DFT results

| Formula | Symmetry | System | Method | Result | lab value |
|---|---|---|---|---|---|
| monoclinic PtSTe | Pm | - | HSE06+D3(BJ) | density of states N(E) averaged over approximately EF ± 0.4 eV 0.231 states/eV per atom | - |
| tetragonal AuPd₂La₅ | I4/mcm | neutral La vacancy defect (14-fold site), 32 atoms per supercell | MS-B86bl | density of states N(E) averaged over approximately EF ± 0.4 eV 1.129 states/eV per atom | - |
| Li8Pb3 | C2/m | - | OFR2 | density of states N(E) averaged over approximately EF ± 0.4 eV 0.240 states/eV per atom | - |
| monoclinic ZrTe₃ | P2₁/m | - | r2SCAN+D3(BJ) | density of states N(E) averaged over approximately EF ± 0.4 eV 0.270 states/eV per atom | - |
| trigonal In₃Pt₂ | P3̄m1 | - | rev-vdW-DF2 | density of states N(E) averaged over approximately EF ± 0.4 eV 0.264 states/eV per atom | - |
| PtAg3 | Pm-3m | - | LDA | density of states N(E) averaged over approximately EF ± 0.4 eV 0.353 states/eV per atom | - |
| tetragonal Cr₄ZnCuS₈ | I4̄m2 | neutral Cu antisite on the Cr site, 28 atoms per supercell | LDA (VWN) | density of states N(E) averaged over approximately EF ± 0.4 eV 0.459 states/eV per atom; degree of spin polarisation around EF 63.11 %; total spin magnetic moment of the cell 17.16 Bohr magnetons; largest local spin magnetic moment μ_spin 2.542 Bohr magnetons | - |
| LaZrGe | I4/mmm | neutral Zr vacancy, 30-atom cell | r2SCAN | density of states N(E) averaged over approximately EF ± 0.4 eV 1.101 states/eV per atom | - |
| tetragonal Mo₅W₂Ta | I4/mmm | - | HSE06 | density of states N(E) averaged over approximately EF ± 0.4 eV 0.373 states/eV per atom | - |
| hexagonal ZnC | P6₃/mmc | Ni substituting for Zn, dopant: Ni, 6.25% | r2SCAN | density of states N(E) averaged over approximately EF ± 0.4 eV 0.169 states/eV per atom | - |
| cubic BiPu | Fm3̄m | - | PBEsol | density of states N(E) averaged over approximately EF ± 0.4 eV 3.829 states/eV per atom; degree of spin polarisation around EF 92.66 %; largest local spin magnetic moment μ_spin 4.947 Bohr magnetons | ordered moment 0.5 μB (for Pu) |
| trigonal ZnCoZr | P31m | Mn substituting for Co (9-fold site), sublattice concentration 1/9 | BEEF-vdW | density of states N(E) averaged over approximately EF ± 0.4 eV 0.898 states/eV per atom | - |